First-principles data

RuAg3Co2 (P3m1, trigonal) by DFT-PBEsol → optical reflectivity at a wavelength of 589 nm 72.14 %, n(589 nm) 2.051, Im(ñ) at 589 nm 4.488, n(193 nm) 1.073, Im(ñ) at 193 nm 1.718
hexagonal GeSb4Te7 (P-3m1), +3% shear strain between [0001] and [1-100] by r2SCAN+rVV10 → E_strain 2.278 meV atom⁻¹, stress in shear 0.788 GPa
HfZr3Co4Pt4In4 (P-43m, cubic) by DFT (LDA) → net magnetic moment μ 0.2 μ_B/atom
C12H16NiO2Se8 (P-1, triclinic) by r2SCAN+D3(BJ) (remark: doubtful: it includes the strain energy of another functional's geometry) → formation enthalpy 0.0 eV per atom
CaCdOS (P6_3mc, hexagonal) by PBEsol+D3(BJ) → bulk modulus K 79 GPa
cubic perovskite BaNbO3 by DFT-r2SCAN → volume per atom 14 A^3/atom; vs experimental value: volume = 13.18 Å³/atom (diffraction)
Ni2Se3 (R-3m, rhombohedral), at the lattice parameters of Pt2Se3 by r2SCAN+rVV10 → DOS near E_F (about ±0.2 eV) 0.490 states/eV per atom
Al2Te2S3 (C2/m, monoclinic) by r2SCAN+D3(BJ) → theoretical electronic band gap 1.0 eV
oxygen (O) (Cmme, orthorhombic) by rVV10 (remark: doubtful: it relaxed to a cell whose proportions differ from the given one's by over 8%) → electron effective mass m* 0.53 m0
LaPtIn4Ga2 (P4/mmm), -1.5% biaxial strain in the (001) plane by r2SCAN-L → DOS near E_F (about ±0.2 eV) 0.277 states/eV per atom
ditantalum silicide (Ta2Si) (I4/mmm, tetragonal) by DFT-r2SCAN → volume per atom 16 A^3/atom
chalcopyrite copper aluminum disulfide (I-42d, tetragonal) by DFT-PBEsol → volume per atom 18 A^3/atom; vs experimental value: volume = 18.38 Å³/atom (diffraction)
C6H16O4P2 (P-1, triclinic) by HSE06+D3 → largest C–ligand distance in the first coordination shell 1.095 Å
Ga2SeS (P-3m1) by DFT (LDA) → wavenumber of the lowest-lying optical phonon at the Brillouin zone centre (negative if imaginary) 16.56 cm^-1
PtSeS (P2/m, monoclinic), P2/m ordered phase, 67% dissimilar pairs by PET-MAD-S 1.6 (machine-learned potential) (remark: doubtful: it includes the strain energy of another functional's geometry) → formation enthalpy -0.5 eV per atom
Ag2CuGa2 (I4mm) by r2SCAN+rVV10 → formation enthalpy 0.0 eV per atom
CuNiO2 (R-3m, rhombohedral) by vdW-DF-C09 (remark: doubtful: it includes the strain energy of another functional's geometry) → formation enthalpy -0.9 eV per atom
BaCuPSe4 (I-4, tetragonal) by TASK → theoretical minimum direct band gap 2.035 eV
FeCuGa2 (P4/mmm, tetragonal) by DFT-PBEsol → formation enthalpy -0.1 eV per atom
Ti3NbAl8 (Cm, monoclinic), [010] axis strained uniaxially by -1% by DFT-r2SCAN → largest Ti–ligand distance in the first coordination shell 3.045 Å, strain averaged over the two transverse directions 0.265 %
ordered MoS0.5Se1.5 (P3m1, trigonal) by DFT-r2SCAN (remark: doubtful: it includes the strain energy of another functional's geometry) → formation enthalpy -0.8 eV per atom
SnIrSSe3 (Pm, monoclinic) by BEEF-vdW → DOS near E_F (about ±0.2 eV) 0.526 states/eV per atom
Na2LaSbTe3S (Pm, monoclinic) by DFT-PBEsol (remark: doubtful) → electron effective mass m* 0.24 m0
Ta8Ru (I4/mmm), -1.5% biaxial strain in the (100) plane by PET-OMAD-S (machine-learned potential) → E_strain 5.910 meV atom⁻¹, ⟨σ_∥⟩ (tension positive) -3.826 GPa
RuRh2In3 (I4/mmm, tetragonal), I4/mmm ordered phase, 56% dissimilar pairs by DFT-PBEsol → formation enthalpy -0.3 eV per atom
Mg4CdS3Se2 (R3m) by DFT-r2SCAN → volume per atom 19 A^3/atom
ordered InSe0.5S0.5 (R3m, rhombohedral) by rev-vdW-DF2 → wavenumber of the lowest-lying optical phonon at the Brillouin zone centre (negative if imaginary) 40.79 cm^-1
V2Ru3Ir3 (R-3m, rhombohedral), shear strain of +1.8% between the [0001] and [11-20] directions by DFT-HSE06 → theoretical electronic band gap 0.0 eV
Ga5Al3NSb7 (Pmm2, orthorhombic) by DFT-PBEsol → formation enthalpy -0.1 eV per atom
Rh2Sn3Pb (Fmm2, orthorhombic) by optB86b-vdW → volume per atom 20 A^3/atom
AlBPSb (Pm, monoclinic) by DFT-r2SCAN → volume per atom 19 A^3/atom
In3Se4 (R-3m), -3.6% uniaxial strain along [1-100] by r2SCAN+D3(BJ) → c 38.67 Å, density 6.306 g/cc, average nearest-neighbor distance ⟨d_NN⟩ 2.694 Å, d_min(In–first shell) 2.623 Å, largest In–ligand distance in the first coordination shell 2.830 Å, strain averaged over the two transverse directions 1.127 %; vs experimental value: unstrained In3Se4 (layered rhombohedral, R-3m): a = 3.964, c = 39.59 Å